Computed values

When AlTa$_{4}$C$_{3}$ MAX phase is calculated with LAK, the E$_{f}$ is -0.59 eV/atom.

When orthorhombic VAgRb$_{2}$S$_{4}$ [No. 70] is calculated with BEEF-vdW, the E$_{f}$ is -1.01 eV/atom.

When KInSe2 [C2/c] is calculated with HSE06 hybrid DFT, the E$_{f}$ is -1.05 eV/atom.

When tetragonal YNaTe$_{4}$O$_{10}$ [No. 133] is calculated with r2SCAN, corrected for spin-orbit coupling, the E$_{f}$ is -1.68 eV/atom.

We ran r2SCAN+rVV10, corrected for spin-orbit coupling on BaMn2Sb2 [I4/mmm] and found that its E$_{f}$ is -0.74 eV/atom.

When cubic SnNb$_{3}$ is calculated with AM05, the E$_{f}$ is -0.23 eV/atom. Measurements on NbSn0.3333 (alloy, Pm-3n) find a formation enthalpy of -21.59 kJ/mol (298 K, Knudsen effusion mass spectrometry at high temperature).

When antifluorite K$_{2}$Te is calculated with r2SCAN0, the E$_{f}$ is -1.28 eV/atom.

We ran r2SCAN meta-GGA on tetragonal perovskite TiPbO$_{3}$ and found that its E$_{f}$ is -2.55 eV/atom. When TiPbO3 (P4mm) is measured, the formation enthalpy is -286.5 kcal/mol (distorted CaTiO3 type, 298 K).

When orthorhombic Ba$_{3}$P$_{3}$O$_{10}$Cl [No. 29] is calculated with PBE+D3, the E$_{f}$ is -2.77 eV/atom.

We ran B3LYP on monoclinic SnBa$_{2}$CsS$_{4}$Cl [No. 14] and found that its E$_{f}$ is -1.77 eV/atom.

We ran revPBE on monoclinic CrP$_{4}$ [No. 15] and found that its E$_{f}$ is -0.26 eV/atom.

When orthorhombic Rb$_{3}$Ti$_{3}$O$_{20}$P$_{5}$ [No. 29] is calculated with r2SCAN meta-GGA, the E$_{f}$ is -2.77 eV/atom.